Formula	Symmetry	Case	Functional	Result	measured
MoB-type WB	-	-3% uniaxial strain parallel to [110]	r2SCAN	average transverse strain 0.742 %	-
tetragonal RbMnSb	P4/nmm	(001) plane strained biaxially by +1.5%	PBEsol	strain component in the direction normal to (001) -1.613 %	-
NiSb3	Im-3	-	PBE	lowest q = 0 optical phonon frequency ν_opt (minus sign if imaginary) 62.47 1/cm	-
BaHgOSe	Pm	-	PBE	lattice constant a 7.208 Å; length of lattice vector b 3.928 Å; cell length c 14.33 Å; crystal density 7.132 g/cm3; ⟨d_NN⟩ 2.486 Å; angle β between the conventional lattice vectors a and c 96.52 °	-
monoclinic SnBr₄	P2₁/c	at 2 GPa	r2SCAN+D3(BJ)	CBM effective mass 0.57 m_0	-
orthorhombic AlGaB₂N₄	Amm2	uniaxial [001] strain of +2%, laterally clamped	LDA	direction-averaged hole mass m_h (harmonic mean) 0.621 m_0	-
hexagonal AlB₅N₆	P6̄m2	-	LDA	theoretical minimum direct band gap 3.590 eV	-
α-GaN	-	lattice parameters set to AlN values	MACE-MPA-0 (machine-learned potential)	second-order elastic constant C44 78.87 GPa; VRH Poisson's ratio 0.318; speed of sound (longitudinal, polycrystalline) 7.339 km s⁻¹; S-wave velocity of the polycrystalline material 3.790 km s⁻¹; θ_D from the mean sound velocity 573.7 K	unstrained GaN (P63mc): Poisson's ratio = 0.183 (298 K), longitudinal speed of sound = 7.8 km/s (from the single-crystal elastic constants), transverse speed of sound = 4.444 km/s (single crystal, average of measured single-crystal elastic constants), Debye temperature = 600 K (298 K); unstrained GaN (wurtzite, P63mc): C44 = 105 GPa